formula; space group; system; theory; remark; result; experimental value
Sc3VO6; R-3; Zr on the Sc site, 8.33% Zr doping; DFT-PBEsol; -; "density of states within about 0.4 eV of the Fermi energy 0.361 states/eV per atom; spin polarisation of the electronic states near the Fermi level 99.92 %; net spin magnetisation per cell 9 μB; maximum atom-resolved spin moment 1.746 μB"; -
VZn7; Fm-3m; Cr substituting for V, 1 in 4; DFT-HSE06; doubtful: the run may have ended in a false, metastable or unconverged electronic or spin state; "density of states within about 0.4 eV of the Fermi energy 0.263 states/eV per atom; spin polarisation of the electronic states near the Fermi level -7.23 %; net spin magnetisation per cell 3.559 μB"; -
Sc4Nb4Bi3As; Amm2; -; DFT-r2SCAN; -; "density of states within about 0.4 eV of the Fermi energy 0.675 states/eV per atom; ΔE_mix vs. I4/mmm ScNbBi and I4/mmm ScNbAs 35.89 meV per atom"; -
ordered W0.5Mo0.5STe; P21/m; Sc on the Mo site, 1 out of 4; r2SCAN+D3(BJ); -; density of states within about 0.4 eV of the Fermi energy 0.337 states/eV per atom; -
TaNb2Ru5; Pbam; -; r2SCAN+SOC; -; density of states within about 0.4 eV of the Fermi energy 0.507 states/eV per atom; -
SrAuP; P-6m2; Ba on the Sr site (site 1 of 2), 1 out of 12; DFT-HSE06; -; density of states within about 0.4 eV of the Fermi energy 0.116 states/eV per atom; -
Sr2Pd4BiSb; C2/c; -; DFT-r2SCAN; -; "density of states within about 0.4 eV of the Fermi energy 0.416 states/eV per atom; ΔE_mix vs. Pmmn SrPd2Bi and Pmmn SrPd2Sb -0.730 meV per atom"; -
Zr4CoNi3; Pmm2; -; DFT-PBEsol; -; density of states within about 0.4 eV of the Fermi energy 0.791 states/eV per atom; -
HfCo2Ga; Fm-3m; neutral Hf-on-Ga antisite, 32-atom cell; OFR2; -; "density of states within about 0.4 eV of the Fermi energy 0.387 states/eV per atom; spin polarisation of the electronic states near the Fermi level 72.72 %; net spin magnetisation per cell 9 μB; maximum atom-resolved spin moment 0.718 μB"; -
NbW6Mo5; Immm; -; DFT-HSE06; -; density of states within about 0.4 eV of the Fermi energy 0.359 states/eV per atom; -
Cu4SnPb7; P-43m; -; DFT-r2SCAN; doubtful; density of states within about 0.4 eV of the Fermi energy 0.569 states/eV per atom; -
AlB2-type chromium diboride; -; -; DFT-HSE06; -; "density of states within about 0.4 eV of the Fermi energy 0.175 states/eV per atom; spin polarisation of the electronic states near the Fermi level 14.38 %; maximum atom-resolved spin moment 2.470 μB"; ordered moment 0.5 μB (hexagonal C32 (AlB2-type), single crystal, for Cr, neutron scattering)